Calculated properties

phenanthrene (C₁₄H₁₀) (at 4 GPa) was studied in HSE06+D3(BJ), where its calculated Eg^dir equals 3.293 eV.
Within PBEsol+D3, orthorhombic tridymite (SiO₂) (C222₁) is found to have a calculated Eg^dir of 5.764 eV. In experiments on SiO2 (P42/mnm), the optical gap is 8.75 eV (single crystal, 290 K, optical absorption threshold).
Mg2Hg2S3Se (R3m) was studied in HSE06, where its calculated Eg^dir equals 1.151 eV.
Within r2SCAN50, InGa7Te3Se5 (P3m1) (+3% biaxial strain in the (0001) plane, other dimensions held) is found to have a calculated Eg^dir of 2.785 eV.